Calculated properties

| Compound | Space group | Case | Theory | Remark | Result | experimental value |
|---|---|---|---|---|---|---|
| Mn3Zn11 | Immm | -1% biaxial strain in the (001) plane | optPBE-vdW | - | density of states within about 0.4 eV of the Fermi level 0.515 states/eV per atom; spin polarisation near the Fermi level -27.76 %; largest spin moment on one atom 3.139 μB | - |
| cubic AgCs2SbF6 | Fm-3m | cell parameters taken from Cs2KSbF6 | DFT (r2SCAN) | - | median energy of the optical transitions 9.227 eV | - |
| hexagonal PdYbAs | P-62m | pressurized to 4 GPa | LAK | 4f levels left out | theoretical band gap 0.00 eV | - |
| hexagonal Ce2O3 | - | -4.5% equibiaxial strain in (11-20) | SevenNet-l3i5 (machine-learned potential) | - | energy relative to the unstrained cell 31.36 meV/atom; mean in-plane stress, positive in tension -7.400 GPa | - |
| C5H5NO | P41212 | at 6 GPa | MS1 | - | mean electron effective mass 2.22 m_e | - |
| monoclinic Cd4S3Te | Pm | - | Stillinger-Weber (force field) | - | bulk modulus 56 GPa | - |
| orthorhombic PbTi5 | Cmmm | -0.5% equibiaxial strain in (001) | EAM (force field) | doubtful: it relaxed to a cell whose proportions differ from the given one's by over 8% | volume 20.7 Å³/atom | - |
| tetragonal AgTlSe | P4/nmm | - | BEEF-vdW | - | volume 27.7 Å³/atom | AgTlSe (Pnma): volume = 25.11 Å³/atom (diffraction) |